Simulation summary

We ran HSE06 on a sheet of WSeTe (remark: doubtful) and found that its EA is 2.96 eV. We ran PET-OMat-S (machine-learned potential) on ZnSe2 (P-3m1) (remark: doubtful: it includes the strain energy of another functional's geometry) and found that its energy relative to the pyrite phase is 225.9 meV/atom. When tetragonal Li₂CdSiS₄ (No. 82) (uniaxial strain ε = -2% along [001]) is calculated with r2SCAN, the elastic strain energy is 0.713 meV/atom and the uniaxial stress (+ tensile, − compressive) is -0.511 GPa. When monoclinic SnGe₂STe₂ (No. 8) (uniaxial strain ε = -1% along [010]) is calculated with PBE, the directionally averaged hole effective mass (harmonic mean) is 0.240 m₀, the elastic strain energy is 0.478 meV/atom and the uniaxial stress (+ tensile, − compressive) is -0.552 GPa. When orthorhombic FeAuSi₂ (No. 31) is calculated with PBE, the enthalpy of formation is -0.10 eV atom⁻¹. When monoclinic In₂Ga₃AlP₆ (No. 8) is calculated with PBE0@PBE, the calculated min. direct gap is 2.695 eV. We ran MACE-MPA-0 (machine-learned potential) on rhombohedral TiRuO₃ (No. 161) and found that its enthalpy of formation is -2.08 eV atom⁻¹. We ran PBEsol on monoclinic BaAl₂ZrO₆ (No. 11) (6 GPa) and found that its lattice parameter along the a axis is 5.256 angstrom, its b is 9.315 angstrom, its length of lattice vector c is 5.301 angstrom, its density ρ is 4.845 g/cm³, its mean nearest-neighbour (NN) spacing is 1.855 angstrom and its minimum first-shell distance around O is 1.725 angstrom. We ran PET-OMat-S (machine-learned potential) on B2 CoAl (-2% biaxial strain parallel to (001)) and found that its cell volume per atom is 11.4 A^3/atom. When cubic IrSi (No. 198) is calculated with PBE, the wavenumber of the lowest-lying optical phonon at the Brillouin zone centre (negative if imaginary) is 111.9 cm-1. We ran HSE06@PBE on rhombohedral CaSnO₃ (No. 148) and found that its calculated min. direct gap is 5.021 eV. We ran rev-vdW-DF2 on Sn2Si3Ge5 (I-4m2) and found that its cell volume per atom is 25.1 A^3/atom. When WMo2ReS8 (P-6m2) is calculated with GFN1-xTB (tight binding) (remark: doubtful: it relaxed to a cell whose proportions differ from the given one's by over 8%), the wavenumber of the lowest-lying optical phonon at the Brillouin zone centre (negative if imaginary) is 12.02 cm-1. We ran r2SCAN on ZrMoC2 (P4/mmm) (-0.75% biaxial strain in the (001) plane) and found that its (001) out-of-plane strain is 0.312 %. We ran PBE+D3(BJ) on rhombohedral Bi₂Se₃ (remark: without LO-TO splitting) and found that its ω_max(Γ) is 179 cm-1. Experiment gives Bi2Se3 (R-3m) a highest zone-centre phonon of 173 cm⁻¹ (Raman). When tetragonal LiInO₂ (No. 123) (initial structure: P4mm) is calculated with PBEsol, the average DOS within approximately ±0.2 eV of the Fermi level is 0.086 states/eV per atom and the structural energy difference relative to the P4/mmm form is -0.21 meV/atom. When rhombohedral Ca₃RhFeO₆ (No. 167) is calculated with r2SCAN, the magnetic moment is 0.00 μB per atom. We ran PET-OMAD-S (machine-learned potential) on rhombohedral TiWCN (No. 160) and found that its bulk modulus K is 292 GPa. We ran rSCAN on trigonal Ga₃AlP₄ (No. 156) (uniaxial strain ε = -2% along [0001]) and found that its directionally averaged hole effective mass (harmonic mean) is 0.290 m₀, its elastic strain energy is 4.870 meV/atom and its uniaxial stress (+ tensile, − compressive) is -3.752 GPa. When β-Si₃N₄ (uniaxial strain ε = +4.5% along [11-20]) is calculated with GFN1-xTB (tight binding), the elastic strain energy is 16.61 meV/atom and the uniaxial stress (+ tensile, − compressive) is 10.68 GPa. When cubic Ta₆GeSi (No. 200) (-1% biaxial strain parallel to (110)) is calculated with SevenNet-0 (machine-learned potential), the cell volume per atom is 16.9 A^3/atom. When lithium niobite (LiNbO₂) is calculated with SevenNet-l3i5 (machine-learned potential), the cell volume per atom is 9.9 A^3/atom. As measured, LiNbO2 (P63/mmc) has a volume of 9.66 Å³/atom (diffraction). When hexagonal TiSiO₄ (No. 187) (uniaxial strain ε = +2% along [1-100]) is calculated with LDA (remark: doubtful), the CBM effective mass is 6.37 m₀. When alpha-LiAlO2 (R-3m) is calculated with PBE, the lattice parameter along the a axis is 2.825 angstrom, the length of lattice vector c is 14.34 angstrom, the density ρ is 3.314 g/cm³, the mean nearest-neighbour (NN) spacing is 1.977 angstrom, the minimum first-shell distance around Al is 1.929 angstrom and the first-shell Al bond distance (max.) is 1.929 angstrom. In the lab, it shows a = 2.799, c = 14.18 Å (α) and a density of 3.4 g/cm³ (α, theoretical density).